Simulation summary

MACE-MPA-0 (machine-learned potential) gives orthorhombic Ba2SbNbO6 in Amm2, no. 38 a lowest zone-center optical phonon frequency (negative if imaginary) of -74.25 cm^-1. PET-OMat-S+D3(BJ) (machine-learned potential) predicts that rhombohedral ordered InSe0.5S0.5 in R3m, no. 160 (+0.75% uniaxial strain parallel to [0001]) has a lowest zone-center optical phonon frequency (negative if imaginary) of 44.75 cm^-1. r2SCAN predicts that LaRu2Si2 in I4/mmm has a lowest zone-center optical phonon frequency (negative if imaginary) of 120.3 cm^-1. GFN1-xTB (tight binding) predicts that SiGe7 in P-43m (+1% biaxial strain in the (110) plane) has a lowest zone-center optical phonon frequency (negative if imaginary) of 62.22 cm^-1. LDA gives rutile germania a lowest zone-center optical phonon frequency (negative if imaginary) of 154.1 cm^-1, a ⟨ε∞⟩ of 4.270 and a long-wavelength index of refraction (isotropic average) of 2.066. As measured, it has an electronic permittivity of 4.1 (in the basal plane) and a refractive index of 2.05 (tetragonal, rutile). SevenNet-l3i5 (machine-learned potential) predicts that trigonal Co8NbTa2Ti in P3m1, no. 156 has a lowest zone-center optical phonon frequency (negative if imaginary) of 64.94 cm^-1. PBE predicts that trigonal Cu3CsS2 in P-3m1, no. 164 (-3% uniaxial strain parallel to [1-100]) has a lowest zone-center optical phonon frequency (negative if imaginary) of 51.43 cm^-1, a ⟨ε∞⟩ of 4.790 and a long-wavelength index of refraction (isotropic average) of 2.189. PBE predicts that In2GaAlSb4 in Pmm2 has a lowest zone-center optical phonon frequency (negative if imaginary) of 43.34 cm^-1. SevenNet-0 (machine-learned potential) gives monoclinic TiSe2O6 in P2_1/c, no. 14 a lowest zone-center optical phonon frequency (negative if imaginary) of 34.33 cm^-1. MACE-MPA-0 (machine-learned potential) predicts that monoclinic Sn2Cu5Ag in Pm, no. 6 has a lowest zone-center optical phonon frequency (negative if imaginary) of 45.62 cm^-1. r2SCAN+D3(BJ)-ATM gives Cd3MgZn2O6 in P31m a lowest zone-center optical phonon frequency (negative if imaginary) of 70.02 cm^-1. PET-OMAD-S (machine-learned potential) predicts that orthorhombic Al3B3N5As in Amm2, no. 38 has a lowest zone-center optical phonon frequency (negative if imaginary) of -259.6 cm^-1. PBE gives a nanosheet of NiCl2 (nickel(II) chloride) (biaxially strained in plane by -1.2%) a lowest zone-center optical phonon frequency (negative if imaginary) of 165.1 cm^-1. PBE predicts that cubic lithium bismuthide (ε_biax = +1.2% in the (001) plane) has a lowest zone-center optical phonon frequency (negative if imaginary) of 152.0 cm^-1. PET-OMat-S (machine-learned potential) gives tetragonal Ni3Ru2Si10 in I4/mmm, no. 139 a lowest zone-center optical phonon frequency (negative if imaginary) of 70.33 cm^-1. SevenNet-0 (machine-learned potential) predicts that orthorhombic ordered CuAl0.5Ga0.5O2 in Imm2, no. 44 has a lowest zone-center optical phonon frequency (negative if imaginary) of 52.30 cm^-1. PBEsol gives orthorhombic GaLuPAs in Pmm2, no. 25 ((010) in-plane biaxial strain of +1.6%, no out-of-plane cell relaxation) a lowest zone-center optical phonon frequency (negative if imaginary) of 55.10 cm^-1. MACE-MPA-0+D3(BJ) (machine-learned potential) gives BaPbSn2O6 in Amm2 a lowest zone-center optical phonon frequency (negative if imaginary) of -39.69 cm^-1. PET-OMat-S (machine-learned potential) gives Sn in P63/mmc a lowest zone-center optical phonon frequency (negative if imaginary) of 22.56 cm^-1. PET-OMat-S+D3(BJ) (machine-learned potential) predicts that monoclinic InBAl2Sb4 in Pm, no. 6 has a lowest zone-center optical phonon frequency (negative if imaginary) of 40.01 cm^-1. PBEsol predicts that rutile titania in P4_2/mnm, no. 136 has a lowest zone-center optical phonon frequency (negative if imaginary) of 89.35 cm^-1. PBEsol predicts that CuAlCl4 in P-42c (+1.5% shear strain between [001] and [110]) has a lowest zone-center optical phonon frequency (negative if imaginary) of 52.89 cm^-1, a ⟨ε∞⟩ of 3.171 and a long-wavelength index of refraction (isotropic average) of 1.781. PET-OMat-S (machine-learned potential) predicts that lonsdaleite germanium (ε_biax = -1% in the (0001) plane) has a lowest zone-center optical phonon frequency (negative if imaginary) of 52.79 cm^-1. PBEsol gives HfGeO4 in P-421m a lowest zone-center optical phonon frequency (negative if imaginary) of 91.22 cm^-1, a ⟨ε∞⟩ of 4.714, a long-wavelength index of refraction (isotropic average) of 2.171 and an optical anisotropy Δn (ne − no) of 0.117. LDA gives monoclinic SnZrSe4 in P2/m, no. 10 a lowest zone-center optical phonon frequency (negative if imaginary) of 37.16 cm^-1. SevenNet-l3i5 (machine-learned potential) predicts that trigonal AuPt2 in P-3m1, no. 164 (with the lattice vectors of Pt2Pd) has a lowest zone-center optical phonon frequency (negative if imaginary) of 62.04 cm^-1. MACE-MPA-0+D3(BJ) (machine-learned potential) gives trigonal ordered GaTe0.25Se0.25S0.5 in P3m1, no. 156 a lowest zone-center optical phonon frequency (negative if imaginary) of 25.50 cm^-1. GFN1-xTB (tight binding) predicts that In8P5As3 in Pm has a lowest zone-center optical phonon frequency (negative if imaginary) of 27.39 cm^-1. rVV10 gives GeSb2S4 in R3m (at 1.5 GPa) a lowest zone-center optical phonon frequency (negative if imaginary) of 46.78 cm^-1. LDA gives a nanosheet of WS2 (tungsten disulphide) a lowest zone-center optical phonon frequency (negative if imaginary) of 299.8 cm^-1. PBE predicts that tetragonal ordered Hf0.5Zr0.5O2 in P-4m2, no. 115 has a lowest zone-center optical phonon frequency (negative if imaginary) of 62.68 cm^-1. PBE gives In2PSb in P-4m2 a lowest zone-center optical phonon frequency (negative if imaginary) of 49.01 cm^-1.